SnIn<sub>2</sub>Ca (P4/mmm, tetragonal)
functional: DFT-PBEsol
volume: 25.3 Å^3/atom

Ni<sub>6</sub>PtCoSi<sub>4</sub> (Pm, monoclinic), ε_[010] = +1.6%, uniaxial
functional: DFT-PBE
distance from cobalt to the furthest atom in its first coordination sphere: 2.838 Å
mean transverse normal strain: -0.656 %

Bi<sub>2</sub>Zn<sub>3</sub> (Pn-3m, cubic)
functional: DFT-r2SCAN
mass per unit volume: 7.476 g/cm^3
avg. NN distance r<sub>NN</sub>: 2.808 Å
unit cell dimension a: 6.486 Å
mean distance between the bismuth site and the 6 closest atoms: 2.808 Å

TiHfN<sub>2</sub> (P4/mmm, tetragonal)
functional: DFT-PBE
mass per unit volume: 9.808 g/cm^3
avg. NN distance r<sub>NN</sub>: 2.202 Å
unit cell dimension a: 3.127 Å
c-axis length: 4.404 Å
mean distance between the titanium site and the 6 closest atoms: 2.208 Å

BAlPSb (Pmm2, orthorhombic)
functional: PET-MAD-S 1.6 (machine-learned potential)
formation energy per atom: 0.02 eV per atom

PbMnCa (P4/nmm, tetragonal)
functional: WC+SOC
remark: not the ground state
net magnetic moment μ: 1.28 μB/atom

titanium arsenide (Fm-3m, cubic)
functional: PET-MAD-S 1.6 (machine-learned potential)
volume: 17.4 Å^3/atom

InAl<sub>3</sub>P<sub>4</sub> (Amm2, orthorhombic), Ima2 atomic arrangement
functional: DFT-PBE
formation energy per atom: -0.51 eV per atom

Ge<sub>2</sub>BiSbTe<sub>5</sub> (Cm, monoclinic)
functional: PET-OMat-S (machine-learned potential)
formation energy per atom: -0.10 eV per atom

CdPt<sub>2</sub>Ca (Fm-3m, cubic)
functional: DFT-PBEsol
remark: without LO-TO splitting
highest-frequency Γ mode without LO–TO splitting: 236 cm⁻¹

HgCd<sub>4</sub>Mg<sub>3</sub>Se<sub>8</sub> (Pm, monoclinic), +2% biaxial (010) strain at constant perpendicular cell length
functional: revPBE+D3
harmonic mean of the directional hole effective masses: 0.322 m_0
E(ε) − E(0): 7.313 meV atom⁻¹
direction-averaged in-plane stress σ<sub>ip</sub> (positive for tension): 2.057 GPa

Ga5Al5C6N2 (P3m1), +5.4% shear strain between [11-20] and [1-100]
functional: AM05
remark: doubtful: the gap is so narrow that the bands may be crossed or inverted
theoretical energy gap: 0.02 eV

TiAl<sub>2</sub>SrO<sub>6</sub> (R32, rhombohedral)
functional: RPBE
theoretical energy gap: 1.89 eV

Mn (Fm-3m)
functional: DFT (LDA)
remark: doubtful
bulk modulus B: 333 GPa
experiment: Mn (I-43m): bulk modulus 131 GPa (powder, X-ray diffraction in a diamond anvil cell to 42 GPa)

NbTaO<sub>4</sub> (P-42<sub>1</sub>m, tetragonal)
functional: DFT-PBEsol
density of electronic states g(E) within roughly 0.4 eV on either side of the Fermi level: 0.440 states/eV per atom

Ge5C3 (P3m1)
functional: DFT-PBEsol
volume: 14.7 Å^3/atom